Computed values

The (001) surface of rutile HfO2 (space group P42/mnm) (9.6 Å film) was studied in DFT-PBEsol, where its surface energy equals 1.89 J/m2.
Within optB88-vdW, a sulfur dopant on a nitrogen site (SN) in Ti2CN (space group Pmmn, no. 59) (substitution level 1/8) is found to have a density of states within about 0.4 eV of the Fermi level of 0.330 states/eV per atom.
LaYTa2O8 (space group P2, no. 3) was studied in MS2, where its calculated widest gap near the Fermi level equals 4.181 eV and its calculated gap between filled and empty levels equals 4.181 eV.
Within DFT-PBEsol, a (001)-cut slab of InI (t ≈ 12 Å, outermost In atoms replaced with K) is found to have a mean distance to the nearest neighbour of 3.281 Å, a height between the outermost atoms of 9.848 Å and a distance from a replaced site to the nearest atom of the rest of the film of 3.472 Å.
YVAl6 (space group I4mm, no. 107) was studied in PET-OMat-S (machine-learned potential), where its lowest optical phonon at the zone centre (negative if imaginary) equals 123.4 cm⁻¹.
Within DFT-PBEsol, FePtNi (space group P1) is found to have a magnetic moment of 1.28 μB/atom.
MnVO4 (1 0 0) (space group Cmmm, no. 65) (t_film = 9.5 Å) was studied in DFT-PBE, where its density of states within about 0.2 eV of the Fermi level equals 0.208 states/eV per atom and its spin polarisation near the Fermi level equals 79.34 %.
α-cristobalite SiO2 (space group P4_12_12, no. 92) was studied in DFT (LDA), where its volume equals 14.1 Å³/atom. Measurements on SiO2 (P41212) find a volume of 14.11 Å³/atom (10 K, diffraction).
Within DFT-PBE, Ga4Se3S3 (space group P1) is found to have an electron effective mass of 0.18 m_e.
Within DFT (LDA), 2H-SnS2 is found to have a calculated band gap of 1.03 eV. Experimentally, it has a band gap of 2.28 eV (single crystal, XPS and inverse photoemission).
TiZnTe4 (1 0 0) (space group P2/m, no. 10) (t_film = 11.8 Å) was studied in DFT-PBEsol, where its mean distance to the nearest neighbour equals 2.724 Å, its distance between the film's outermost nuclei equals 9.438 Å and its shortest distance between two atoms equals 2.667 Å.
Within DFT-r2SCAN, a nitrogen dopant on an oxygen site (NO) in calcite-type GaBO3 (space group R-3c, no. 167) (doped with 16.7% nitrogen) is found to have a net spin moment of the cell of 1 μB and a largest spin moment on one atom of 0.610 μB.
Within optB86b-vdW, an arsenic dopant on a selenium site (AsSe) in B3 BeSe (substitution level 1/27) (remark: doubtful) is found to have a net spin moment of the cell of 0.248 μB and a largest spin moment on one atom of 0.052 μB.
Within DFT-PBE, MgZn3Si4N8 (space group P1) is found to have a hole mass (harmonic mean over directions) of 1.151 m_e and an energy of mixing from MgSiN2 and ZnSiN2 in the Pna21 structure of -1.635 meV/atom.
Neutral antisite rhodium on the sodium sublattice (RhNa) in O3-NaRhO2 ((0001)-oriented, in-plane biaxial strain of -3%, supercell size 28 atoms) was studied in DFT-PBEsol, where its mean outward shift of the defect site's first shell of neighbours equals -0.043 Å and its largest shift of a host atom equals 0.076 Å.
SrAl2Si2 (11-20) (space group P-3m1, no. 164) (t_film = 10.4 Å) was studied in DFT-r2SCAN, where its electron affinity equals 3.43 eV.
Within PBE0, MgZn5O6 (space group Cm, no. 8) is found to have a calculated widest gap near the Fermi level of 3.596 eV and a calculated gap between filled and empty levels of 3.596 eV.
Al3NPAs (0 1 0) (space group Imm2, no. 44) (t_film = 7.4 Å) was studied in DFT-PBEsol, where its surface energy equals 0.81 J/m2.
Within DFT-PBE, L12 Pt3Mn (1 1 1) (space group Pm-3m, no. 221) (t_film = 11.3 Å) is found to have a mean distance to the nearest neighbour of 2.745 Å, a distance between the film's outermost nuclei of 9.102 Å and a shortest distance between two atoms of 2.721 Å.
A two-dimensional crystal of Sb2S3 (space group R-3m, no. 166) (2 ML) was studied in DFT (LDA), where its ionization potential equals 5.57 eV.
Within DFT (LDA), a neutral Co-on-Cu antisite in CoNiCu (space group P3m1) (27-atom cell) is found to have a density of states within about 0.4 eV of the Fermi level of 1.142 states/eV per atom, a spin polarisation near the Fermi level of -56.36 %, a net spin moment of the cell of 19.85 μB and a largest spin moment on one atom of 1.494 μB.
The (001) surface of rock-salt NbC (space group Fm-3m) (17.9 Å film) was studied in DFT-r2SCAN, where its work function equals 3.65 eV. Measurements on NbC (Fm-3m) find a work function of 4.02 eV (298 K).
Within DFT-PBE, a selenium dopant on an arsenic site (SeAs) in InGaPAs (space group I2_12_12_1, no. 24) (substitution level 1/8) is found to have a substitution energy of 0.16 eV.
SiGe3N4O2 (space group P1, no. 1) was studied in DFT-PBE, where its density equals 4.048 g/cm³, its mean distance to the nearest neighbour equals 1.748 Å, its lattice constant a equals 5.425 Å, its lattice constant b equals 5.443 Å, its lattice constant c equals 5.744 Å and its mean distance from Ge to its 4 nearest neighbours equals 1.830 Å.
Within SevenNet-0 (machine-learned potential), a palladium dopant on an indium site (PdIn) in InGaTe2 (space group R-3m, no. 166) (substitution level 1/7) is found to have a substitution energy of -0.01 eV.
Within DFT (LDA), a two-dimensional crystal of Sb2Te3 (space group Pnma, no. 62) (1-layer) is found to have an electron affinity of 4.08 eV.
Within DFT-r2SCAN, YF3 (space group Pm-3m, no. 221) is found to have a volume of 20.6 Å³/atom. Measurements on YF3 (Pnma) find a volume of 11.96 Å³/atom (diffraction).
Within DFT-PBE, La2FeAlO6 (11-20) (space group R-3, no. 148) (t_film = 8.3 Å) (remark: not the ground state) is found to have an ionization potential of 4.78 eV.
SnSi3CGe3 (0 1 0) (space group Cm, no. 8) (t_film = 5.8 Å) was studied in DFT-PBE (remark: doubtful: it includes the strain energy of another functional's geometry), where its surface energy equals 1.00 J/m2.
Within DFT (LDA), SiGe (space group Pmm2, no. 25) is found to have a lattice constant a of 3.896 Å, a lattice constant b of 11.68 Å and a lattice constant c of 5.483 Å.
A neutral carbon vacancy (VC) (site 5 of 6) in SnSi5C6 (space group Cm, no. 8) (24-site supercell) was studied in DFT-PBE, where its mean outward shift of the defect site's first shell of neighbours equals 0.022 Å and its largest shift of a host atom equals 0.158 Å.
Within r2SCAN+D3(BJ), a two-dimensional crystal of BiSbSeTe2 (space group R3m, no. 160) (2 ML) (remark: doubtful) is found to have an electron affinity of 4.35 eV.